[r²SCAN] Ru7Ag3 in P-6m2: volume = 15 Å³/atom
[PBE+D3(BJ)] CdI2-type HfS2: volume = 22 Å³/atom
[GGA-PBE] wurtzite AlSb in P63mc: volume = 30 Å³/atom; vs experiment: AlSb (F-43m): volume 28.86 Å³/atom (diffraction)
[LDA] Al4P3As in #121: volume = 21 Å³/atom
[WC] PdH in Fm-3m, -0.8% biaxial strain in the (001) plane: volume = 8 Å³/atom; vs experiment: unstrained PdH (Fm-3m): volume 8.52 Å³/atom (diffraction)
[r²SCAN] Sb in #221: volume = 29 Å³/atom; vs experiment: volume 31.55 Å³/atom (diffraction)
[GGA-PBEsol] monoclinic HfO2 in #14: volume = 11 Å³/atom; vs experiment: volume 11.53 Å³/atom (diffraction)
[LDA] B2 CoAl: volume = 11 Å³/atom